DFT results

According to DFT-LDA, Zr2Si3C2Ge3 (R3m, No. 160) has a mean density of states in a window of roughly ±0.2 eV centred on EF of 0.573 states/eV per atom. According to r2SCAN meta-GGA, PtAl4 (C2/m) (at 10 GPa) has a mean density of states in a window of roughly ±0.2 eV centred on EF of 0.285 states/eV per atom. According to GGA-PBEsol, Fe4CoNi3 (I4/mmm, No. 139) (+3% uniaxial strain along [001], other dimensions held) has a mean density of states in a window of roughly ±0.2 eV centred on EF of 0.877 states/eV per atom, a spin polarization ratio near the Fermi energy of -41.43 %, a max. atomic spin moment ms of 2.534 μ_B, a strain energy per atom of 8.186 meV per atom and a uniaxial normal stress (compression negative) of 8.121 GPa. According to GGA-PBEsol, barium ferroniobate (Ba2FeNbO6) (P4/mmm, No. 123) (started as Amm2) has a mean density of states in a window of roughly ±0.2 eV centred on EF of 0.262 states/eV per atom, a spin polarization ratio near the Fermi energy of -41.13 %, a max. atomic spin moment ms of 3.254 μ_B and a total-energy difference E − E_P4/mmm of 0.00 meV per atom. According to GGA-PBE, Fe2Co2PtNi (P4mm) (-2.4% biaxial strain in the (001) plane) has a mean density of states in a window of roughly ±0.2 eV centred on EF of 0.838 states/eV per atom, a spin polarization ratio near the Fermi energy of -59.87 %, a max. atomic spin moment ms of 2.800 μ_B, a strain energy per atom of 6.892 meV per atom and a mean biaxial stress (tension positive) of -3.065 GPa. At the PW91 level, B2 AlCo shows a mean density of states in a window of roughly ±0.2 eV centred on EF of 0.447 states/eV per atom and a mean Fermi velocity ⟨vF⟩ of 3.052 10⁵ m/s. According to optB88-vdW, MoReSe4 (Cm, No. 8) (on the lattice of MoReS4) has a mean density of states in a window of roughly ±0.2 eV centred on EF of 0.376 states/eV per atom. At the DFT-LDA level, TiMo (Cmmm, No. 65) shows a mean density of states in a window of roughly ±0.2 eV centred on EF of 1.065 states/eV per atom and a mean Fermi velocity ⟨vF⟩ of 4.946 10⁵ m/s. At the SCAN level, TiWRh4 (F-43m, No. 216) (on the lattice of TiWCo4) shows a mean density of states in a window of roughly ±0.2 eV centred on EF of 1.061 states/eV per atom. At the GGA-PBE level, TaW2MoN4 (P-3m1, No. 164) (-2.4% biaxial strain in the (0001) plane, other dimensions held) shows a mean density of states in a window of roughly ±0.2 eV centred on EF of 0.399 states/eV per atom. At the revTPSS level, ordered Sn0.4Ge0.3Si0.3 (R3m, No. 160) shows a mean density of states in a window of roughly ±0.2 eV centred on EF of 0.121 states/eV per atom. According to GGA-PBE, cubic perovskite BaMoO3 (Pm-3m) has a mean density of states in a window of roughly ±0.2 eV centred on EF of 0.403 states/eV per atom. At the DFT-LDA level, ordered Si1.5Ge0.5C (P3m1, No. 156) (at 8 GPa) shows a mean density of states in a window of roughly ±0.2 eV centred on EF of 0.235 states/eV per atom. At the GGA-PBEsol level, VIrSi2 (Pmc21) (-3% biaxial strain in the (001) plane, other dimensions held) shows a mean density of states in a window of roughly ±0.2 eV centred on EF of 0.495 states/eV per atom, a strain energy per atom of 41.15 meV per atom and a mean biaxial stress (tension positive) of -17.61 GPa. According to GGA-PBE, L10 NiCu (remark: doubtful) has a mean density of states in a window of roughly ±0.2 eV centred on EF of 1.122 states/eV per atom. According to GGA-PBEsol, ordered Hf0.4Zr0.6N (C2/m, No. 12) (-1.2% biaxial strain in the (010) plane) has a mean density of states in a window of roughly ±0.2 eV centred on EF of 0.314 states/eV per atom, a strain energy per atom of 5.838 meV per atom and a mean biaxial stress (tension positive) of -6.606 GPa. At the GGA-PBEsol level, TiMoAl (P3m1) shows a mean density of states in a window of roughly ±0.2 eV centred on EF of 0.730 states/eV per atom and a mean Fermi velocity ⟨vF⟩ of 3.189 10⁵ m/s. At the DFT-LDA level, NbTiSe3Te (P3m1, No. 156) (-0.75% biaxial strain in the (0001) plane) shows a mean density of states in a window of roughly ±0.2 eV centred on EF of 0.838 states/eV per atom. At the WC level, NiAs-type chromium monoselenide (P63/mmc, No. 194) (+5.4% shear strain between [1-100] and [0001]) (remark: not the ground state) shows a mean density of states in a window of roughly ±0.2 eV centred on EF of 0.612 states/eV per atom, a spin polarization ratio near the Fermi energy of 38.33 % and a max. atomic spin moment ms of 3.456 μ_B. In the lab, unstrained CrSe (P63/mmc) shows an ordered moment of 2.9 μB (powder, for Cr, in the basal plane, neutron diffraction). According to revTPSS, Mn2AuZn (P4/mmm, No. 123) (remark: not the ground state) has a mean density of states in a window of roughly ±0.2 eV centred on EF of 0.515 states/eV per atom, a mean Fermi velocity ⟨vF⟩ of 5.166 10⁵ m/s, a spin polarization ratio near the Fermi energy of -37.57 % and a max. atomic spin moment ms of 3.736 μ_B. At the DFT-LDA level, Na3Pb2 (C2/m) (remark: doubtful) shows a mean density of states in a window of roughly ±0.2 eV centred on EF of 0.304 states/eV per atom. According to SCAN, Mg2CdWTe6 (Imm2, No. 44) (remark: doubtful) has a mean density of states in a window of roughly ±0.2 eV centred on EF of 0.154 states/eV per atom. At the r2SCAN meta-GGA level, Ni4AgCuSn2 (R3m) shows a mean density of states in a window of roughly ±0.2 eV centred on EF of 0.513 states/eV per atom. At the r2SCAN meta-GGA level, MnCo (P-6m2, No. 187) (+3% uniaxial strain along [0001]) shows a mean density of states in a window of roughly ±0.2 eV centred on EF of 1.366 states/eV per atom, a mean Fermi velocity ⟨vF⟩ of 3.169 10⁵ m/s, a strain energy per atom of 13.64 meV per atom and a uniaxial normal stress (compression negative) of 14.34 GPa. At the GGA-PBE level, VSSe (P-6m2, No. 187) (+2% biaxial strain in the (0001) plane) shows a mean density of states in a window of roughly ±0.2 eV centred on EF of 0.477 states/eV per atom, a spin polarization ratio near the Fermi energy of -38.24 % and a max. atomic spin moment ms of 0.729 μ_B. According to GGA-PBE, PtCu3Sn4 (P2/m, No. 10) (+2% biaxial strain in the (010) plane, other dimensions held) has a mean density of states in a window of roughly ±0.2 eV centred on EF of 0.381 states/eV per atom, a strain energy per atom of 8.663 meV per atom and a mean biaxial stress (tension positive) of 3.328 GPa. According to GGA-PBEsol, InCuNiSn (F-43m, No. 216) (on the lattice of AuCuNiSn) has a mean density of states in a window of roughly ±0.2 eV centred on EF of 0.473 states/eV per atom, a mean Fermi velocity ⟨vF⟩ of 7.164 10⁵ m/s and a max. atomic spin moment ms of 0.000 μ_B. According to DFT-LDA, Ta2WGe6 (C222, No. 21) (on the lattice of V2WGe6) has a mean density of states in a window of roughly ±0.2 eV centred on EF of 0.268 states/eV per atom. According to DFT-LDA, RhSn (P213) (+1% uniaxial strain along [110]) (remark: doubtful) has a mean density of states in a window of roughly ±0.2 eV centred on EF of 0.235 states/eV per atom. At the GGA-PBE level, Ca2FeNiO6 (P4/mmm, No. 123) shows a mean density of states in a window of roughly ±0.2 eV centred on EF of 0.437 states/eV per atom, a spin polarization ratio near the Fermi energy of -30.87 % and a max. atomic spin moment ms of 2.579 μ_B. At the rev-vdW-DF2 level, PtSnWSe6 (P3m1, No. 156) (at 1 GPa) shows a mean density of states in a window of roughly ±0.2 eV centred on EF of 0.206 states/eV per atom. According to GGA-PBEsol, TaW3 (Pm-3n, No. 223) (remark: doubtful) has a mean density of states in a window of roughly ±0.2 eV centred on EF of 0.662 states/eV per atom.